Calculations on hexagonal HgRbCO3F (P-6m2, hexagonal) with SevenNet-0 (machine-learned potential) yield a stiffness matrix element C44 of 13.20 GPa, a νH of 0.364, an isotropic aggregate VP of 3.560 km/s, a vt (polycrystal) of 1.645 km/s and a ΘD (elastic) of 219.4 K.
With DFT (PBEsol), we obtain for ZrMnIr (Imma) a unit-cell parameter a of 4.863 angstrom, a b-axis lattice constant of 5.305 angstrom, a lattice parameter c of 7.185 angstrom, a mass per unit volume of 12.12 g/cm³, an avg. NN distance rNN of 2.626 angstrom and a shortest Ir–neighbor distance in the first coordination shell of 2.542 angstrom.
With rev-vdW-DF2, we obtain for rhombohedral VS2 (R3m, rhombohedral) (external pressure of 0.5 GPa) a magnetic moment of 0.22 μB/atom.
With DFT (PBEsol), we obtain for monoclinic Hg6PbMgSe8 (Pm, monoclinic) a median optical transition energy of 3.160 eV.
Calculations on rhombohedral SmRbO2 (R-3m, rhombohedral) with DFT (PBEsol) yield a formation enthalpy of -2.52 eV per atom.
With MS-B86bl, we obtain for orthorhombic Al4GaCe2Si (Amm2, orthorhombic) a N(E) within ~0.2 eV of EF of 1.294 states/eV per atom.
Calculations on trigonal Co2Ni5SiGe3 (P3m1, trigonal) ([1-100]–[11-20] shear strain: +5.4%) with DFT (PBEsol) yield a N(E) within ~0.4 eV of EF of 0.664 states/eV per atom, an energy difference ΔE with respect to the unstrained lattice of 6.720 meV atom⁻¹ and a τ of 3.440 GPa.
Calculations on Nb2WMo4 (Fmm2) with PET-OMAD-S (machine-learned potential) yield a bulk modulus of 230 GPa.
With DFT (PBEsol), we obtain for FeCo4Ni (P6/mmm) (remark: without LO-TO splitting) a highest phonon wavenumber at q = 0 (without LO–TO splitting) of 312 cm⁻¹.
Calculations on orthorhombic Cu2AuCd3Mg2 (C222, orthorhombic) with SevenNet-l3i5 (machine-learned potential) yield a lowest ω_opt(Γ) (< 0 if imaginary) of 25.93 cm⁻¹.
With HSE06+D3, we obtain for C4H5N3O2 (P1) (at 4 GPa) a V/N of 8.1 Å³ per atom. In the lab, C4H5N3O2 (P1) at ambient pressure shows a volume of 9.69 Å³/atom (105 K, diffraction).
Calculations on cubic GaCoPdHf (F-43m, cubic) with DFT (PBEsol) yield a V/N of 14.6 Å³ per atom.